Simulation summary

Q: What does DFT-PBEsol give for Ga2In2AsP3 (space group Fmm2)?
A: The volume is 23.3 Å³/atom.

Q: What does rSCAN give for AlInGa2S6 (space group R3)?
A: The volume is 18.9 Å³/atom.

Q: What does PET-MAD-S 1.6 (machine-learned potential) give for BAlN2 (space group Pmn21)?
A: The volume is 8.0 Å³/atom.

Q: What does DFT-PBE give for PdBa2O3 (space group Immm)?
A: The volume is 17.8 Å³/atom.
In the lab, it shows a volume of 17.39 Å³/atom (diffraction).

Q: What does DFT-PBEsol give for wulfenite (MoPbO4)?
A: The volume is 14.7 Å³/atom.
Experiment gives it a volume of 14.90 Å³/atom (diffraction).

Q: What does DFT-PBEsol give for Ge2BiSbTe5 (space group Cm)?
A: The volume is 30.5 Å³/atom.

Task: estimate the PET-OMat-S (machine-learned potential) result for Mg2BaSb2 (space group P4/nmm).
Answer: volume 30.8 Å³/atom
In the lab, Mg2BaSb2 (P-3m1) shows a volume of 31.92 Å³/atom (diffraction).

Q: What does rigid-ion Morse (force field) give for TiNi2O4 (space group Fd-3m)?
A: The volume is 10.6 Å³/atom.